Simulation summary

At the GGA-PBE level, bcc Li shows a mean atomic volume of 20.3 Å³/atom. Experiment gives Li (Im-3m) a volume of 21.61 Å³/atom (293 K, diffraction).